DFT results

Task: estimate the HSE06 result for rhombohedral Ca$_2$Ge$_3$O$_8$ (R$\bar{3}$m).
Answer: calculated bandgap energy 4.58 eV

Q: What does HSE06 give for rhombohedral Cu$_2$MgP$_2$S$_6$ (R3)?
A: The calculated bandgap energy is 3.67 eV.

Q: What does HSE06 give for tetragonal KAgSe (P4/nmm)?
A: The calculated bandgap energy is 1.43 eV.

Q: What does HSE06 give for rhombohedral Pd$_8$OsSe$_{15}$ (R3)?
A: The calculated bandgap energy is 0.00 eV.

Q: What does HSE06 give for Na2ZnSnS4 (I-4)?
A: The calculated bandgap energy is 3.10 eV.
In experiments on it, the band gap is 3.1 eV (tetragonal).

Q: What does HSE06 give for CdSc2Se4 (Fd-3m)?
A: The calculated bandgap energy is 1.37 eV.

Task: estimate the r2SCANh result for orthorhombic Sr$_{24}$Ge$_7$SiO$_{40}$ (Imm2).
Answer: calculated bandgap energy 4.46 eV

Task: estimate the HSE06 result for orthorhombic CaTa$_2$O$_6$ (calcium metatantalate) (Pnma).
Answer: calculated bandgap energy 5.15 eV
Measurements on CaTa2O6 (phase not stated) find a band gap of 4.0 eV.

Task: estimate the r²SCAN result for orthorhombic ZnOsO$_4$ (Cmmm).
Answer: calculated bandgap energy 0.26 eV

Task: estimate the HSE06 result for MnPSe3 (C2/m).
Answer: calculated bandgap energy 2.26 eV
Experimentally, MnPSe3 (R-3) has an optical gap of 2.27 eV (at an unstated temperature, by optical absorption).

Task: estimate the HSE06 result for VO(SeO3) (P21/c).
Answer: calculated bandgap energy 3.80 eV

Q: What does HSE06 give for rhombohedral PbMgF$_6$ (R$\bar{3}$)?
A: The calculated bandgap energy is 5.43 eV.

Task: estimate the r2SCAN+rVV10 result for tetragonal LiAgO (I4/mmm).
Answer: calculated bandgap energy 1.49 eV

Q: What does HSE06 give for Cs3Bi2Br9 (P-3m1)?
A: The calculated bandgap energy is 3.13 eV.
As measured, it has an optical gap of 2.5 eV (trigonal layered perovskite derivative, powder, UV-vis diffuse reflectance).

Q: What does r2SCAN+rVV10 give for monoclinic TlAlI$_4$ (P2$_1$/c)?
A: The calculated bandgap energy is 3.78 eV.

Q: What does G0W0 with spin-orbit coupling give for B1 cadmium sulfide?
A: The calculated bandgap energy is 1.36 eV.
In the lab, CdS (wurtzite, zincblende) shows a band gap of 2.42 eV (300 K, direct).

Q: What does DD-r2SCANH with spin-orbit coupling give for trigonal RbK2ScV2O8 (No. 164)?
A: The calculated bandgap energy is 6.17 eV.

Task: estimate the HSE06 result for triclinic MgV$_2$O$_6$ (magnesium metavanadate) (P$\bar{1}$).
Answer: calculated bandgap energy 3.86 eV

Task: estimate the r²SCAN result for cubic LiMgCuAl (F$\bar{4}$3m).
Answer: calculated bandgap energy 0.00 eV

Q: What does an optimally tuned hybrid with spin-orbit coupling give for orthorhombic ZnSn$_2$O$_5$ (Cmcm)?
A: The calculated bandgap energy is 3.60 eV.

Q: What does HSE06 give for GaSb3O6 (Cmc21)?
A: The calculated bandgap energy is 4.07 eV.

Task: estimate the r²SCAN result for rhombohedral LuWN$_3$ (R3c).
Answer: calculated bandgap energy 1.88 eV

Q: What does HSE06 give for monoclinic LiDyW$_2$O$_8$ (lithium dysprosium double tungstate) (P2/c) (remark: 4f levels left out)?
A: The calculated bandgap energy is 5.08 eV.

Task: estimate the HSE06+D3 result for tetragonal BeAl$_2$SiN$_4$ (I$\bar{4}$).
Answer: calculated bandgap energy 4.69 eV